When monoclinic ZnAsS$_{3}$ (C2/m) (+1.5% biaxial strain in the (001) plane, other dimensions held) is calculated with HSE06+D3, the theoretical smallest direct gap is 2.875 eV, the energy relative to the unstrained cell is 3.626 meV/atom and the mean in-plane stress, positive in tension is 2.036 GPa.

When K2SnHfSe4 (P2/m) is calculated with HISS+SOC (remark: doubtful), the mean electron mass is 0.54 electron masses.

We ran DFT (PBEsol) on Li2SrSnSe4 (I-42m) and found that its volume is 24.7 Å³ per atom.

We ran hybrid DFT (HSE06) on tetragonal Ni$_{3}$CoZr$_{8}$ (P422) and found that its energy of formation is -0.21 eV per atom.

When NaYBi2O6 (R3) (on the lattice of NaScBi2O6) is calculated with DD-RSH-CAM, the theoretical smallest direct gap is 2.552 eV.

When 1T-PdSe2 (P-3m1) (+2% uniaxial strain along [0001]) is calculated with DFT (r2SCAN), the lowest optical phonon at the zone centre (negative if imaginary) is 139.9 cm⁻¹.

Experimentally, HfSiO4 (I41/amd) has a highest zone-centre phonon of 1018 cm⁻¹ (Raman spectroscopy). When cubic hafnium(IV) silicate (HfSiO$_{4}$) (F$\bar{4}$3m) is calculated with DFT (r2SCAN) (remark: without LO-TO splitting), the top optical phonon is 1095 cm⁻¹.

When monoclinic AlGa$_{2}$SbAs$_{2}$ (Cm) is calculated with SOGGA11, the volume is 24.8 Å³ per atom.